Simulation summary

hexagonal YOs [P6_3/mmc]
functional: HSE03
volume per atom: 23.4 Å3/atom

tetragonal BaLaIr2Ge2 [P4mm]
functional: PBEsol
product of resistivity and electron mean free path in the ab plane: 31.66 10⁻¹⁶ Ω m²
product of resistivity and electron mean free path along the c direction: 43.38 10⁻¹⁶ Ω m²
Hill-averaged Poisson ratio: 0.222
polycrystalline longitudinal sound velocity: 3.195 km/s
speed of sound (shear waves, polycrystal): 1.909 km/s
Debye temperature Θ_D from the average sound velocity: 221.6 K

tetragonal Al4P2AsSb [P-4m2]
functional: PET-OMat-S (machine-learned potential)
incompressibility: 68 GPa

orthorhombic Sc2TiO [Cmmm], keeping the Sc2ZrO lattice
functional: BEEF-vdW
calculated VBM–CBM gap: 0.00 eV

Ca3GeF2 [Cmcm]
functional: PET-MAD-S 1.6 (machine-learned potential)
remark: without LO-TO splitting
top zone-centre optical mode: 451 cm^-1

orthorhombic Cs4Au2SbAs [Amm2]
functional: LDA
volume per atom: 34.9 Å3/atom

Cr3Si [Pm-3n], -3.6% biaxial strain in the (001) plane
functional: optB88-vdW
volume per atom: 10.9 Å3/atom
experiment: unstrained Cr3Si (Pm-3n): volume 11.81 Å³/atom (diffraction)

rhombohedral CdScSbTe [R3m]
functional: PET-OMat-S (machine-learned potential)
lowest ω_opt(Γ) (< 0 if imaginary): 20.63 cm^-1